First-principles data

Crystal  Symmetry  System  Theory  Remark  Result  experiment
Li2SiO3 (lithium metasilicate)  No. 36  (100)-plane biaxial strain: -0.8%  DFT-LDA  -  lowest zone-center optical phonon frequency (negative if imaginary) 209.6 cm⁻¹; mean high-frequency relative permittivity 2.749; long-wavelength index of refraction (isotropic average) 1.658  unstrained Li2SiO3 (Cmc21): refractive index = 1.584 (at 589 nm, least principal value)
O2-type lithium cobalt oxide  -  (0001)-plane biaxial strain: -2.25%  DFT (PBEsol)  doubtful  mean high-frequency relative permittivity 8.570; long-wavelength index of refraction (isotropic average) 2.928  -
Ti4NbN5  No. 166  -  PET-OMAD-S (machine-learned potential)  -  elastic constant C44 196.6 GPa; Poisson's ratio νH in the Hill approximation 0.265; longitudinal wave speed cL in a polycrystal 8.881 km s⁻¹; polycrystalline shear wave velocity 5.021 km s⁻¹; Debye temperature from elastic constants 784.2 K  -
TiMoCo6  No. 187  -  EAM (force field)  -  lowest zone-center optical phonon frequency (negative if imaginary) 68.09 cm⁻¹  -
NiTi  No. 11  (010)-plane biaxial strain: -1.5%  PET-MAD-S 1.6 (machine-learned potential)  without LO-TO splitting  top zone-centre optical mode 258 cm⁻¹  -
SnReS2Se2  No. 156  -  PBE+D3(BJ)  -  lattice parameter a 3.487 angstrom; unit-cell parameter c 11.90 angstrom; density ρ 6.983 g cm⁻³; average nearest-neighbor distance ⟨dNN⟩ 2.545 angstrom; minimum distance from Sn to its nearest neighbors 2.581 angstrom; longest Sn bond length in the first coordination shell 2.702 angstrom  -
alpha-CsSb  P212121  -  DFT (r2SCAN)  -  lattice parameter a 7.457 angstrom; b-axis length 7.726 angstrom; unit-cell parameter c 13.45 angstrom; density ρ 4.365 g cm⁻³; average nearest-neighbor distance ⟨dNN⟩ 3.354 angstrom; minimum distance from Cs to any other atom 3.825 angstrom  a = 7.576, b = 7.345, c = 13.273 Å (on the paper's own axes), density = 4.58 g/cm³ (X-ray)
LiNbCl3  P63/mmc  -  DFT (PBE)  -  atomic volume 29.0 Å³ per atom  -
CsCl-type MgPd  -  -  DFT (PBEsol)  without LO-TO splitting  top zone-centre optical mode 250 cm⁻¹  -
Ag3Au5  I4/mmm  -1% biaxial strain in the (110) plane  DFT (PBEsol)  -  total energy per atom referenced to zero strain 1.084 meV per atom; mean in-plane stress (negative in compression) -1.078 GPa  -
cubic Ba2BiTaO6  -  ε_[111] = +3%, uniaxial  DFT (PBEsol)  -  reciprocal of the direction-averaged inverse hole effective mass 0.364 mₑ; total energy per atom referenced to zero strain 3.139 meV per atom; applied uniaxial stress (σ > 0 for tension) 1.930 GPa  -
2H delafossite silver aluminate  -  -  PET-OMAD-S (machine-learned potential)  -  atomic volume 11.0 Å³ per atom  volume = 11.09 Å³/atom (diffraction)
MgZn2O3  No. 36  uniaxially strained by +1.6% along [010], zero transverse strain  HSE06@PBE  -  computed direct band gap 3.017 eV  MgZn2O3 (alloy, P63mc): band gap = 3.99 eV (film, optical transmission)
InB2PAs2  No. 156  -  WC  -  computed electronic band gap 0.00 eV  -
rocksalt molybdenum mononitride  -  -  r2SCAN+rVV10  doubtful: it includes the strain energy of another functional's geometry  energy per atom referenced to the NiAs-type structure 408.8 meV per atom  -
HfCl4  P2/c  -  PBE+D3(BJ)  -  lattice parameter a 6.307 angstrom; b-axis length 7.388 angstrom; unit-cell parameter c 6.175 angstrom; density ρ 3.899 g cm⁻³; average nearest-neighbor distance ⟨dNN⟩ 2.376 angstrom; β (conventional cell) 108.5 deg  a = 6.327, b = 7.377, c = 6.2 Å (diffraction, on the paper's own axes), density = 3.9 g/cm³